Simulation summary

PBE gives antifluorite magnesium germanide (at 1.5 GPa) a cell volume per atom of 21.4 A^3/atom. LDA gives skippenite (Bi2Se2Te) (R-3m) a cell volume per atom of 29.1 A^3/atom. Experiment gives it a volume of 29.43 Å³/atom (diffraction). PBE predicts that TaWN2 (P3m1) (+4.5% biaxial strain in the (0001) plane, other dimensions held) has a theoretical band gap of 0.00 eV. GW (G₀W₀@PBEsol) predicts that GeSiN2O (Cm) (-2.25% biaxial strain in the (100) plane) has a theoretical band gap of 6.01 eV. LDA predicts that orthorhombic Cu3AsS4 (+1.6% biaxial strain in the (001) plane) has a cell volume per atom of 17.7 A^3/atom. When unstrained Cu3AsS4 (Pmn21) is measured, the volume is 18.27 Å³/atom (diffraction). mBJ predicts that InSbSe3 (R3m) (+1.5% biaxial strain in the (0001) plane, other dimensions held) has an effective mass of electrons of 0.23 mₑ. PBEsol predicts that zinc tetraphosphide (P2_1/c) has a cell volume per atom of 17.7 A^3/atom. PBE predicts that Ti4ZrN5 (Immm) has a D(E) averaged from about 0.2 eV below to about 0.2 eV above EF of 0.418 states/eV per atom. PBE+U predicts that Li2NiGaF7 (Ima2) has a cell volume per atom of 12.1 A^3/atom. PET-OMat-S (machine-learned potential) predicts that Ag5Pb2O6 (P-31m) has a cell volume per atom of 15.8 A^3/atom. When it is measured, the volume is 15.03 Å³/atom (diffraction). r2SCAN gives rock-salt titanium nitride (Fm-3m) (+1.6% uniaxial strain along [111]) a D(E) averaged from about 0.2 eV below to about 0.2 eV above EF of 0.402 states/eV per atom and a ⟨vF⟩ of 7.347 10⁵ m/s. GLLB-SC gives ordered Hf0.5Zr0.5SiO4 (I-4m2) (-2.4% uniaxial strain along [100]) an effective mass of electrons of 2.12 mₑ. rSCAN gives CaMn2As2 (P-3m1) (+1% biaxial strain in the (0001) plane) a maximum local spin moment of 4.055 Bohr magnetons. PBE gives europium monoxide (Fm-3m) (+1% uniaxial strain along [111]) a unit-cell parameter a of 5.065 Å, a ρ of 8.586 g/cm³, a nearest-neighbor distance averaged over all atoms of 2.533 Å, a minimum first-shell distance around Eu of 2.533 Å, a maximum first-shell bond length around europium of 2.533 Å and a ⟨ε⊥⟩ of -0.255 %. In the lab, unstrained EuO (B1 (NaCl), Fm-3m) shows a density of 8.122 g/cm³. In the lab, unstrained EuO (rock salt, Fm-3m) shows a = 5.144 Å (300 K). Stillinger-Weber (force field) predicts that ordered Cd0.2Zn0.8S0.8Se0.2 (R3m) (-3.6% uniaxial strain along [11-20]) has a cell volume per atom of 21.1 A^3/atom. PBE predicts that PtMnO4 (Cmmm) has a cell volume per atom of 10.3 A^3/atom. PBEsol+SOC gives a 2D slab of BaBi2Te4 a theoretical direct band gap of 0.597 eV. PBEsol gives Mn3CuF8 (P2/m) a ΔHf of -2.10 eV atom⁻¹. HSEsol gives ordered Ba0.5Sr0.5TiO3 (P4/mmm) (at 1.5 GPa) a theoretical band gap of 3.13 eV. As measured, Ba0.5Sr0.5TiO3 (alloy, Pm-3m) has an optical gap of 3.2 eV (film, spin-coated at 8000 rpm on Si, annealed at 850 C, Tauc plot from reflectance). MACE-MPA-0 (machine-learned potential) gives CeLi2P2 (P4/nmm) a lowest zone-centre optic mode frequency (negative when imaginary) of 81.07 cm-1. r2SCAN+rVV10 predicts that NbW3Se8 (P-6m2) (+3% biaxial strain in the (0001) plane, other dimensions held) has a nearest-neighbor distance averaged over all atoms of 2.571 Å, a minimum first-shell distance around Se of 2.562 Å and a maximum first-shell bond length around selenium of 2.596 Å. PBE+D3(BJ) predicts that AlB5P6 (P-62m) has a cell volume per atom of 16.4 A^3/atom. PBEsol predicts that Sc3AlN4 (P21/m) (-1.2% biaxial strain in the (001) plane) has an energy relative to the unstrained structure of 5.205 meV/atom and an average in-plane stress (tensile positive) of -6.496 GPa. PET-OMAD-S (machine-learned potential) predicts that Sc2InAlN4 (P2/m) (-3% biaxial strain in the (010) plane, other dimensions held) has an energy relative to the unstrained structure of 32.36 meV/atom and an average in-plane stress (tensile positive) of -17.07 GPa.